First-principles data

compound	space group	case	method	mean atomic volume [A^3/atom]	expt.
LiBaH3	Pm-3m	-	PBEsol+D3(BJ)	11.7	-
monoclinic Ru3Ni3Ge2Si2	#8	+0.5% biaxial strain parallel to (010)	SevenNet-l3i5 (machine-learned potential)	14.4	-
monoclinic C2N2O6S2	#15	pressurized to 6 GPa	rVV10	10.7	-
monoclinic Bi3As5Te6	#6	-2% biaxial strain parallel to (001)	MACE-MPA-0+D3(BJ) (machine-learned potential)	28.2	-
rhombohedral Co3AgPt2Sb6	#148	-	r2SCAN+rVV10	18.6	-
InTe	Pm-3m	-	PBEsol	27.1	InTe (Fm-3m): volume 29.22 Å³/atom (diffraction)
AgSbF4	Pmn21	-	PBEsol	13.7	-
Pt5Cu2Al7	Cmmm	-0.8% biaxial strain in the (001) plane	r2SCAN	13.9	-
tetragonal Sc2BC2	#139	+1.5% biaxial strain parallel to (001)	r2SCAN	12.2	-
LaCuPb	P63mc	-	PET-OMat-S (machine-learned potential)	25.5	-
monoclinic Hf2NbVO8F2	#8	pressurized to 4 GPa	PBEsol	13.4	-
Ba3SrNi2As2O12	P-4m2	-	PBEsol	11.8	-
Au2CdGeTe4	I-42m	-	PET-OMat-S (machine-learned potential)	32.7	-
rhombohedral ordered PbS0.5Te0.5	#160	-0.5% biaxial strain parallel to (0001)	r2SCAN	30.4	-
Zr7Mo	P4/mmm	-	r2SCAN	21.8	-
tetragonal Sr2Zn4Ga3Sn	#115	-1.2% biaxial strain parallel to (110)	PET-OMat-S (machine-learned potential)	21.7	-